Computed values

PBEsol+SOC run on NiV2S4 [C2/m] finished: N(E) within ~0.4 eV of E_F = 0.684 states/eV per atom
vdW-DF-cx run on CrPt3Se8 [C2/m] finished: N(E) within ~0.4 eV of E_F = 0.268 states/eV per atom, spin polarisation near the Fermi level = 16.45 %, largest local spin magnetic moment μ_spin = 2.794 μ_B
AM05 run on Nb3TiSi2Sn2 [P3m1] finished: N(E) within ~0.4 eV of E_F = 0.527 states/eV per atom
MVS run on Hf5VC6 [C2/m] finished: N(E) within ~0.4 eV of E_F = 0.246 states/eV per atom
HSE06 hybrid DFT run on La4Pd3Rh [P-1], P1 atomic arrangement with 50% mixed pairs finished: N(E) within ~0.4 eV of E_F = 0.600 states/eV per atom
HSE06 hybrid DFT run on Pd8Ni3Pt [P1], uniaxially strained by -1.6% along [100] finished: N(E) within ~0.4 eV of E_F = 0.400 states/eV per atom, spin polarisation near the Fermi level = -37.66 %, largest local spin magnetic moment μ_spin = 1.466 μ_B
DFT (PBEsol) run on Ba4Hf3RuO12 [P4/mmm] finished: N(E) within ~0.4 eV of E_F = 0.190 states/eV per atom, spin polarisation near the Fermi level = -4.36 %, largest local spin magnetic moment μ_spin = 0.949 μ_B
DFT (PBEsol) run on LaPdSb [P6_3/mmc] finished: N(E) within ~0.4 eV of E_F = 0.417 states/eV per atom
DFT (PBEsol) run on WPtGe [Pnma] finished: N(E) within ~0.4 eV of E_F = 0.641 states/eV per atom, Hill shear modulus = 68.05 GPa, modulus of elasticity (Hill average) = 187.0 GPa, ν (Hill average) = 0.374, polycrystalline longitudinal elastic wave velocity v_l = 4.511 km/s, transverse elastic wave velocity in the polycrystal = 2.022 km/s
DFT-LDA run on WPd3 [Pm-3m] finished: N(E) within ~0.4 eV of E_F = 1.410 states/eV per atom
DFT (PBEsol) run on VPtAl [P6_3/mmc], FM spin arrangement finished: N(E) within ~0.4 eV of E_F = 1.067 states/eV per atom, spin polarisation near the Fermi level = 5.12 %
DFT (PBEsol) run on Pd5AuAgIn5 [Cm], (100) biaxial strain, ε_∥ = +1%, ε_⊥ = 0 finished: N(E) within ~0.4 eV of E_F = 0.390 states/eV per atom, total energy per atom referenced to zero strain = 2.715 meV/atom, mean in-plane stress (negative in compression) = 2.415 GPa
r2SCAN meta-GGA run on CuAsN2 [P1] finished: N(E) within ~0.4 eV of E_F = 0.431 states/eV per atom, energy difference ΔE with respect to the I-42d ordered configuration = 184.0 meV/atom
DFT-LDA run on GeCoSi [Pnma] finished: N(E) within ~0.4 eV of E_F = 0.511 states/eV per atom
DFT (PBEsol) run on Ga3NAs2 [P3m1], on the lattice of Ga3NP2 finished: N(E) within ~0.4 eV of E_F = 0.087 states/eV per atom
HSE03 run on SrMoO3 [Imma], +1.6% biaxial strain in the (001) plane finished: N(E) within ~0.4 eV of E_F = 0.333 states/eV per atom, total energy per atom referenced to zero strain = 5.937 meV/atom, mean in-plane stress (negative in compression) = 4.803 GPa
r2SCAN+rVV10+SOC run on Ru4CoIr7 [C2] finished: N(E) within ~0.4 eV of E_F = 0.946 states/eV per atom
DFT (PBEsol) run on VCo2Ga [Pm-3m] finished: N(E) within ~0.4 eV of E_F = 0.918 states/eV per atom, spin polarisation near the Fermi level = 32.89 %, largest local spin magnetic moment μ_spin = 0.817 μ_B
rev-vdW-DF2 run on SrAcFeO4 [I4mm], magnetic configuration: parallel finished: N(E) within ~0.4 eV of E_F = 0.360 states/eV per atom, spin polarisation near the Fermi level = -41.76 %, largest local spin magnetic moment μ_spin = 2.955 μ_B
AM05 run on Si5S6 [C2/m], -1.6% uniaxial strain along [100] finished: N(E) within ~0.4 eV of E_F = 0.294 states/eV per atom
PBEsol+D3(BJ) run on CuInSbSe4 [Imma], fixed CuInSbS4 cell finished: N(E) within ~0.4 eV of E_F = 0.269 states/eV per atom
GFN1-xTB (tight binding) run on VMo3SSe7 [Pm] (remark: doubtful: it relaxed to a cell whose proportions differ from the given one's by over 8%) finished: N(E) within ~0.4 eV of E_F = 0.504 states/eV per atom
BEEF-vdW run on TaTi4S6Se4 [P3m1] finished: N(E) within ~0.4 eV of E_F = 0.374 states/eV per atom
DFT (PBEsol) run on CaLa3Pt2Si2 [P1] finished: N(E) within ~0.4 eV of E_F = 0.774 states/eV per atom
HSE12 run on Mn3Sn2 [Pnma], (001) biaxial strain, ε_∥ = -2.25%, ε_⊥ = 0 finished: N(E) within ~0.4 eV of E_F = 0.289 states/eV per atom, spin polarisation near the Fermi level = -4.15 %, largest local spin magnetic moment μ_spin = 4.396 μ_B [measured: unstrained Mn3Sn2 (Pnma): ordered moment 2.3 μB (powder, for Mn, neutron diffraction at low temperature)]
r2SCAN meta-GGA run on Pd3Te8 [R-3] finished: N(E) within ~0.4 eV of E_F = 0.512 states/eV per atom
BEEF-vdW run on CrPt2Cd [P4/mmm] finished: N(E) within ~0.4 eV of E_F = 0.753 states/eV per atom, largest local spin magnetic moment μ_spin = 2.584 μ_B
r2SCAN+SOC run on W2AuSe4 [Fd-3m] (remark: doubtful: the cells may be in different spin or electronic states, so their differences needn't come from the stated change) finished: N(E) within ~0.4 eV of E_F = 0.844 states/eV per atom
r2SCAN meta-GGA run on MgTi2O4 spinel [Fd-3m], -1.2% (111) biaxial strain finished: N(E) within ~0.4 eV of E_F = 0.579 states/eV per atom, total energy per atom referenced to zero strain = 2.864 meV/atom, mean in-plane stress (negative in compression) = -3.356 GPa
DFT (PBEsol) run on URuB4 [Cmmm], uniaxially strained by +3% along [001] finished: N(E) within ~0.4 eV of E_F = 0.962 states/eV per atom, total energy per atom referenced to zero strain = 10.12 meV/atom, applied uniaxial stress (σ > 0 for tension) = 10.79 GPa
rSCAN run on FePbGe [P4_2/mcm] finished: N(E) within ~0.4 eV of E_F = 0.567 states/eV per atom, spin polarisation near the Fermi level = -30.76 %, largest local spin magnetic moment μ_spin = 2.804 μ_B
BLYP run on Ag5BiO5 [C2/m] finished: N(E) within ~0.4 eV of E_F = 0.371 states/eV per atom